First-principles data

cubic Sn$_3$Y in Fm$\bar{3}$m, no. 225; DFT-r2SCAN; lowest optical phonon at the zone centre (negative if imaginary) 62.59 cm⁻¹
AuGaAlP₃ in No. 156; PET-OMat-S (machine-learned potential); elastic constant C44 21.64 GPa
trigonal HfSc$_2$MgO$_6$ in P$\bar{3}$m1, no. 164; MACE-MPA-0 (machine-learned potential) (remark: doubtful: it relaxed to a cell whose proportions differ from the given one's by over 8%); bulk modulus 117 GPa
tetragonal BiScO$_2$Se in I4mm, no. 107; revPBE; computed band gap 1.19 eV
AlB3N2As2 in Pmm2, at 4 GPa; DFT-HSE06; computed band gap 0.89 eV
orthorhombic PtHfSi in Pnma, no. 62, -1% biaxial strain in the (001) plane; DFT-PBEsol; energy relative to the unstrained cell 3.713 meV/atom; mean in-plane stress, positive in tension -3.777 GPa
GaAlPSb in R3m; SevenNet-l3i5 (machine-learned potential); elastic constant C44 25.76 GPa
rhombohedral RhNiBa$_3$O$_6$ in R$\bar{3}$c, no. 167; PBE+U; net moment 0.09 μB/atom
NbZrC2 in P4/mmm; PET-MAD-S 1.6 (machine-learned potential) (remark: without LO-TO splitting); top optical phonon 601 cm-1
PX-phase lead(II) titanate, -2.25% biaxial strain in the (110) plane; DFT-r2SCAN (remark: doubtful); hole mass (harmonic mean over directions) 1.282 m_e
Ba3Hg3As2P in P-6; PET-OMat-S (machine-learned potential) (remark: without LO-TO splitting); top optical phonon 157 cm-1
orthorhombic Si$_2$CGe in Pmm2, no. 25, +6.75% shear strain between [100] and [001]; GFN1-xTB (tight binding); density of states within about 0.2 eV of the Fermi level 0.100 states/eV per atom; energy relative to the unstrained cell 15.71 meV/atom; shear stress 4.459 GPa
1T-hafnium(IV) sulfide in P$\bar{3}$m1, no. 164; GW (G₀W₀@PBE); computed band gap 1.79 eV; vs lab value: band gap = 1.99 eV (1T, CdI2-type, 300 K, optical absorption)
cubic NiW$_3$ in Pm$\bar{3}$m, no. 221; EAM (force field); shear modulus (Hill average) 44.98 GPa; Young's modulus (Hill average) 123.0 GPa; elastic constant C11 177.0 GPa; elastic constant C12 143.5 GPa; elastic constant C44 84.83 GPa
monoclinic Os$_6$VB$_3$ in Cm, no. 8; DFT-PBE; largest spin moment on one atom 0.000 μB
hexagonal MoW$_2$VS$_8$ in P$\bar{6}$m2, no. 187; PBE+D3(BJ); density of states within about 0.4 eV of the Fermi level 0.153 states/eV per atom; spin polarisation near the Fermi level -23.30 %; largest spin moment on one atom 0.718 μB